First-principles data

## RuTiO$_{3}$ (space group #148), neutral O vacancy (V$_\text{O}$), supercell size: 40 atoms, reference: pure elements
SevenNet-0 (machine-learned potential) results
remark: doubtful: it relaxed to a cell whose proportions differ from the given one's by over 8%
formation energy: 2.54 eV

## GaIn$_{2}$Pt$_{5}$ (space group #55)
r2SCAN results
bulk modulus: 185 GPa

## In$_{2}$Cu$_{4}$MnTi (space group #123)
r2SCAN results
density of states within about 0.4 eV of the Fermi level: 0.384 states/eV per atom
spin polarisation near the Fermi level: 8.36 %
largest spin moment on one atom: 4.103 μB

## Mn$_{2}$BaGe$_{2}$(100) surface (space group #139), d$_{slab}$ = 4.0 Å
HSEsol results
work function: 3.03 eV

## dipotassium hexabromoosmate(110) surface (space group #12), d$_{slab}$ = 5.9 Å
HSE06 results
surface energy: 0.05 J/m2

## Cd$_{4}$As$_{3}$P$_{5}$ (space group #1)
SevenNet-l3i5 (machine-learned potential) results
bulk modulus: 47 GPa

## Zr$_{12}$ON$_{3}$ (space group #149)
PBEsol results
calculated band gap: 0.00 eV

## Ag9BS6 (space group P1), neutral B-on-S antisite (site 3 of 6), 32-atom cell
r2SCAN results
mean outward shift of the defect site's first shell of neighbours: -0.242 Å
largest shift of a host atom: 0.797 Å

## InBi$_{3}$Te$_{6}$(110) surface (space group #36), d$_{slab}$ = 9.6 Å
SCAN+rVV10 results
electron affinity: 4.56 eV

## In$_{2}$BP$_{3}$(100) surface (space group #119), d$_{slab}$ = 3.7 Å
PBEsol+D3 results
remark: doubtful: it includes the strain energy of another functional's geometry
surface energy: 0.72 J/m2

## corundum-type diindium trioxide
r2SCAN results
calculated band gap: 1.80 eV
measured: optical gap 3.7 eV (corundum (α))

## Zn$_{5}$Pd$_{4}$Hf(110) surface (space group #123), d$_{slab}$ = 8.7 Å
LDA results
work function: 4.59 eV

## MnCrVSi(110) surface (space group #216), d$_{slab}$ = 8.0 Å
PBEsol results
remark: doubtful
surface energy: 2.80 J/m2

## ZnCu$_{5}$Au$_{4}$(010) surface (space group #12), d$_{slab}$ = 5.8 Å
PBEsol results
density of states within about 0.2 eV of the Fermi level: 0.321 states/eV per atom

## AgFr$_{2}$F$_{6}$ (space group #225), Hg incorporated on the Ag sublattice (Hg$_\text{Ag}$), sublattice concentration 1/4
r2SCAN results
remark: doubtful: a missing or small moment may come from starting with too little spin, or none
density of states within about 0.4 eV of the Fermi level: 0.604 states/eV per atom

## Sn$_{3}$AlZn$_{4}$Ba$_{2}$ (space group #21), Ni incorporated on the Zn sublattice (Ni$_\text{Zn}$) (site 2 of 3), sublattice concentration 1/12
r2SCAN+rVV10 results
remark: doubtful: it includes the strain energy of another functional's geometry
substitution energy: 0.48 eV

## Sn2ZnO3 (space group Pmn21), sheet, 1 layer
HSE06+D3(BJ) results
calculated band gap: 3.01 eV

## Hg$_{3}$Cd$_{5}$Se$_{4}$Te$_{4}$ (space group #6), Ag incorporated on the Hg sublattice (Ag$_\text{Hg}$) (site 1 of 3), sublattice concentration 1/6
r2SCAN results
lattice constant a: 7.363 Å
lattice constant b: 4.448 Å
lattice constant c: 15.58 Å
mean distance from the doped site to its 4 nearest neighbours: 2.680 Å
change in volume per atom: -0.937 %

## titanium disilicide (space group #153), Nb incorporated on the Ti sublattice (Nb$_\text{Ti}$), sublattice concentration 1/9
SCAN+rVV10 results
density of states within about 0.4 eV of the Fermi level: 0.364 states/eV per atom

## cadmium(II) telluride(001) surface (space group #136), d$_{slab}$ = 11.5 Å
HSE12+SOC results
electron affinity: 3.49 eV
measured: CdTe (F-43m): electron affinity 4.28 eV (p-type)

## Ga$_{3}$InTeSe$_{3}$ (space group #1), Al incorporated on the Ga sublattice (Al$_\text{Ga}$) (next to 1 Ga, 2 Se and 1 Te), sublattice concentration 1/12
DD-r2SCANH results
calculated widest gap near the Fermi level: 1.669 eV
calculated gap between filled and empty levels: 1.669 eV

## kesterite-type CZGeS, In incorporated on the Ge sublattice (In$_\text{Ge}$), sublattice concentration 1/4
optB88-vdW results
calculated widest gap near the Fermi level: 0.759 eV
calculated gap between filled and empty levels: 0.000 eV
measured: undoped Cu2ZnGeS4 (I-4): band gap 2.25 eV (single crystal, spectroscopic ellipsometry at room temperature)

## ZrPt5As (space group P4/mmm), neutral Zr vacancy, 28-atom cell
HSE06 results
density of states within about 0.4 eV of the Fermi level: 0.193 states/eV per atom

## In$_{4}$Fe$_{3}$ (space group #12)
PET-OMat-S (machine-learned potential) results
shear modulus (Hill average): 38.17 GPa
Young's modulus (Hill average): 98.33 GPa
highest zone-centre vibration of the computed cell: 232.9 cm⁻¹
Poisson's ratio (Hill average): 0.288
longitudinal speed of sound in a polycrystal: 3.956 km/s
transverse speed of sound in a polycrystal: 2.158 km/s